compound & space group & method & average volume per atom [Å^3/atom] & lab value \\
\hline
beta-dichromium nitride & P-31m, trigonal & MACE-MPA-0 (machine-learned potential) & 9 & volume = 9.97 Å³/atom (diffraction) \\
Mg3CdS3Se & Amm2, orthorhombic & PET-MAD-S 1.6 (machine-learned potential) & 24 & - \\